Simulation summary

With r2SCAN, we obtain for PdCoO2 delafossite (+1.5% uniaxial strain along [0001], other dimensions held) a min. optical phonon freq. at Γ (imag. as negative) of 159.2 1/cm, a phonon-limited basal-plane resistivity at room temperature of 3.496 μΩ cm, a c-axis ρe-ph at room temperature of 873.2 μΩ cm, a total EPC strength λ of 0.061 and a conduction-electron mean free path at room temperature of 45.63 nm. Experimentally, PdCoO2 (delafossite 3R, R-3m) has a resistivity of 3.1 μΩ cm (in the basal plane, 295 K, four-wire transport on focused-ion-beam-patterned crystal). Experimentally, unstrained PdCoO2 (R-3m) has a resistivity of 1070 μΩ cm (single crystal, along c, 300 K).
With rigid-ion Morse (force field), we obtain for BaZnO2 (space group P3_121) (-2.4% uniaxial strain along [0001]) a ΔE vs. the undeformed cell of 1.789 meV/atom and a uniaxial normal stress (compression negative) of -1.379 GPa.
With SevenNet-0 (machine-learned potential), we obtain for WFe3Si2 (space group P4/mmm) (+0.75% uniaxial strain along [100]) a volume per atom of 11.6 Å³ per atom.
Calculations on CaAl2La (space group Fm-3m) with HSE06 (remark: doubtful: it includes the strain energy of another functional's geometry) yield an enthalpy of formation of -0.32 eV/atom.